Yb2Au3In5 (Cmc21): calculated and measured properties

### Volume
| source | value | notes |
|---|---|---|
| r2SCAN | 22.87 Å³/atom | calculated |
| lab | 22.70 Å³/atom | 293 K, diffraction |